At the LAK level, MoNW (P2/m) (under +1.5% shear between [010] and [100]) shows a near-Fermi-level density of states (DOS, window half-width ≈ 0.2 eV) of 0.518 states/eV per atom.
At the GGA-PBEsol level, ordered Ge0.5Si0.5O2 (P6_3) (ε = +3% along [0001], all other strain components zero) shows an effective mass of electrons of 0.54 mₑ.
According to DFT-LDA, BCSi (P-6m2) has a near-Fermi-level density of states (DOS, window half-width ≈ 0.2 eV) of 0.211 states/eV per atom and a mean carrier speed at the Fermi energy of 12.54 10⁵ m/s.
According to PET-OMat-S (machine-learned potential), alpha-ZrSi (Pnma) (-1.5% biaxial strain in the (001) plane) has a volume of 17 Å³ per atom. Experimentally, unstrained ZrSi (Pnma) has a volume of 17.41 Å³/atom (diffraction).
At the GGA-PBEsol level, HfZrN (Cmmm) (at 8 GPa) shows a volume of 15 Å³ per atom.
According to r2SCAN meta-GGA, AuCu3-type YIn3 (Pm-3m) (remark: doubtful) has a near-Fermi-level density of states (DOS, window half-width ≈ 0.2 eV) of 0.453 states/eV per atom and a mean carrier speed at the Fermi energy of 6.801 10⁵ m/s.
According to rev-vdW-DF2, Sn2TeSe (Pmc21) has a volume of 32 Å³ per atom.
According to WC, B2CLaRh2 (I4/mmm) (constrained to the LaNi2B2C lattice) has a near-Fermi-level density of states (DOS, window half-width ≈ 0.2 eV) of 0.335 states/eV per atom.
According to PBE+D3(BJ), PtSTe (P3m1) (at 1.5 GPa) has a near-Fermi-level density of states (DOS, window half-width ≈ 0.2 eV) of 0.258 states/eV per atom and a mean carrier speed at the Fermi energy of 4.969 10⁵ m/s.
At the GGA-PBEsol level, ordered Hf0.25Zr0.75N (C2/m) (ε_[100] = +1.2%, uniaxial) shows a near-Fermi-level density of states (DOS, window half-width ≈ 0.4 eV) of 0.318 states/eV per atom, an energy relative to the unstrained structure of 1.760 meV atom⁻¹ and a σ (uniaxial, tension positive) of 3.959 GPa.
According to GGA-PBEsol, NaAg3I4 (P-43m) (-0.75% biaxial strain in the (001) plane) has a hole effective mass m_h* harmonically averaged over directions of 0.521 mₑ, an energy relative to the unstrained structure of 0.197 meV atom⁻¹ and an average in-plane stress (tensile positive) of -0.103 GPa.
At the DFT-LDA level, BiClTe (P6_3mc) shows a volume of 31 Å³ per atom.
At the HSE06@PBE level, a free-standing 2D crystal of Br4HgPb shows a calculated bandgap of 2.9 eV.
According to GGA-PBEsol, AlHf3Si3Ti (Pm) has a ΔE_f of -0.8 eV per atom.
At the GGA-PBEsol level, Mo3NbNiTa (Cmm2) shows a volume of 15 Å³ per atom.
According to rev-vdW-DF2, F2OSn2 (C2/m) (biaxial ε_∥ = -1%, (001) plane) (remark: doubtful: the k-points may have missed a band edge, or a crossing of bands) has a hole effective mass m_h* harmonically averaged over directions of 0.681 mₑ.